C11H8N2 (P-1): theory against experiment

### Volume
| source | value | notes |
|---|---|---|
| r2SCAN+rVV10 | 9.86 Å³/atom | calculated |
| experiment | 10.83 Å³/atom | 296 K, diffraction |